First-principles data

[N12] CuAl2AsS2 (space group I-4m2, tetragonal) (remark: doubtful): static dielectric constant = 9.1
[r²SCAN] SrMgAg2In2 (space group P-3m1) (remark: without LO-TO splitting): highest zone-center phonon frequency = 186 cm⁻¹
[PBEsol] BaZr2As2 (space group I4/mmm, tetragonal): resistivity times mean free path, ρλ (in the basal plane) = 14.07 10⁻¹⁶ Ω m², resistivity times mean free path, ρλ (along c) = 18.94 10⁻¹⁶ Ω m², Poisson's ratio (Hill average) = 0.249, longitudinal speed of sound in a polycrystal = 3.856 km/s, transverse speed of sound in a polycrystal = 2.228 km/s, elastic Debye temperature = 250.9 K
[MACE-MPA-0 (machine-learned potential)] Ni3C (space group R-3c), -1.2% biaxial strain in the (0001) plane (remark: without LO-TO splitting): highest zone-center phonon frequency = 622 cm⁻¹
[vdW-DF-cx] HfTi2S6 (space group P-31m, trigonal) (remark: without LO-TO splitting): highest zone-center phonon frequency = 348 cm⁻¹
[HSEsol] Ta2Ti2GeSi (space group P4mm, tetragonal), on the lattice of Ta2V2GeSi: density of states within about 0.2 eV of the Fermi level = 0.398 states/eV per atom
[PBEsol+D3(BJ)] AlNO4 (space group P2_1, monoclinic): mean electron effective mass = 0.56 electron masses
[PET-OMAD-S (machine-learned potential)] In4Al3P6Sb (space group Cm) (remark: without LO-TO splitting): highest zone-center phonon frequency = 422 cm⁻¹
[RS-DDH] gallium monosulfide (space group Pnnm, orthorhombic), +1% uniaxial strain along [100]: theoretical band gap = 2.73 eV [observed: unstrained GaS (β): band gap = 2.5 eV (indirect)]
[PBEsol] Si2CGe (space group Pmn2_1, orthorhombic): theoretical band gap = 0.00 eV
[PBEsol] CaNbNO2 (space group P4mm, tetragonal): bulk modulus = 102 GPa
[PET-MAD-S 1.6 (machine-learned potential)] Ga4AlBSb6 (space group P3m1, trigonal): lowest optical phonon at the zone centre (negative if imaginary) = 32.30 cm⁻¹
[PBEsol] PdAg (space group Pmma, orthorhombic): electron-phonon coupling constant λ = 0.108, electrons' mean free path at 300 K = 36.67 nm
[LDA] Ta3S2 (space group I4/mmm, tetragonal) (remark: without LO-TO splitting): highest zone-center phonon frequency = 307 cm⁻¹
[r²SCAN] V2Sn (space group I4/mmm, tetragonal), at 6 GPa: volume = 15.1 Å³ per atom
[HISS] CdHg3SeTe3 (space group R3m): hole mass (harmonic mean over directions) = 0.102 m_e
[HSE06] HgMg3Se3Te (space group P3m1): lattice constant a = 4.349 Å, lattice constant c = 13.99 Å, density = 4.624 g/cm³, mean distance to the nearest neighbour = 2.627 Å, shortest distance from Hg to its first shell of neighbours = 2.670 Å, longest distance from Hg to its first shell of neighbours = 2.769 Å
[vdW-DF-C09] Hf3Ge (space group Pm-3m, cubic) (remark: doubtful: it includes the strain energy of another functional's geometry): formation energy = -0.32 eV per atom
[HSE06] MgYCu2 (space group Fm-3m), on the lattice of MgScCu2: density of states within about 0.2 eV of the Fermi level = 0.615 states/eV per atom, mean Fermi velocity = 6.419 10⁵ m/s
[HSEsol] ZrTiLiIn (space group P4mm) (remark: doubtful): mean Fermi velocity = 3.061 10⁵ m/s
[PBEsol] Na2Li2SSe (space group P4mm, tetragonal): bulk modulus = 34 GPa
[PBEsol] antifluorite Li2Te (space group Fm-3m): volume = 22.3 Å³ per atom [observed: volume = 22.93 Å³/atom (diffraction)]
[PBEsol] PbSnSSe (space group R3m, rhombohedral), at 1 GPa: volume = 25.5 Å³ per atom
[GW (G0W0@PBE)] aluminium arsenide, at 6 GPa: theoretical smallest direct gap = 3.585 eV [observed: AlAs (F-43m) at ambient pressure: smallest direct gap = 2.9 eV (300 K)]
[HSE06] KTlS (space group P3m1, trigonal): volume = 32.9 Å³ per atom
[HSEsol] AlB3P2As2 (space group P3m1, trigonal): lowest optical phonon at the zone centre (negative if imaginary) = 70.17 cm⁻¹
[PBEsol] CsTaOBrCl3 (space group P1, triclinic) (remark: doubtful): hole mass (harmonic mean over directions) = 1.797 m_e
[PBEsol] CdRh2In (space group Fm-3m): density of states within about 0.2 eV of the Fermi level = 0.357 states/eV per atom, mean Fermi velocity = 6.017 10⁵ m/s
[PBEsol on HSE06 bands + SOC] ZrAuGa (space group F-43m, cubic) (remark: doubtful): hole mobility at 300 K (mean over directions) = 68.96 cm²/(V s)
[optB88-vdW] BaSrBiTaO6 (space group R3, rhombohedral): energy of mixing from Ba2BiTaO6 and Sr2BiTaO6 in the R-3 structure = 5.958 meV/atom
[EV93] MgHg3S4 (space group P3m1): mean electron effective mass = 0.10 electron masses
[r2SCAN+D3(BJ)] Sc4O4IBr3 (space group Cm, monoclinic) (remark: doubtful: the cell and its end members may not have kept one structure): energy of mixing from ScOI and ScOBr in the C2/m structure = 8.895 meV/atom